{"formula": "Ag2ZnIn2S5", "sg": "#20", "xc": "r²SCAN", "electronic dielectric permittivity εel (r2SCAN meta-GGA)": 6.38}
{"formula": "chalcopyrite magnesium silicon arsenide", "xc": "r²SCAN", "computed direct band gap [eV]": 1.51, "observed": "band gap 1.83 eV"}
{"formula": "Fe2Ga5", "sg": "#127", "xc": "r²SCAN", "E_f [eV atom⁻¹]": -0.04}
{"formula": "BaCa17Ga18Se18S27", "sg": "#156", "xc": "vdW-DF-cx", "E_f [eV atom⁻¹]": -1.32}
{"formula": "Fe2Co2Ga", "sg": "#166", "xc": "r²SCAN", "calculated density [g/cm3]": 8.49, "energy above the lowest-energy combination of other phases [meV per atom]": 46, "atomisation energy per atom [eV atom⁻¹]": 4.50, "density of states at the Fermi level [per eV per atom]": 0.50}
{"formula": "MnNi7As2", "sg": "#139", "xc": "r²SCAN", "E_f [eV atom⁻¹]": -0.18}
{"formula": "wurtzite-stannite copper zinc germanium sulfide", "sg": "#31", "xc": "HSE06", "computed energy band gap [eV]": 1.80, "observed": "band gap 2.1 eV (orthorhombic)"}
{"formula": "K2CrO3", "sg": "#15", "xc": "HSE06", "computed energy band gap [eV]": 3.50}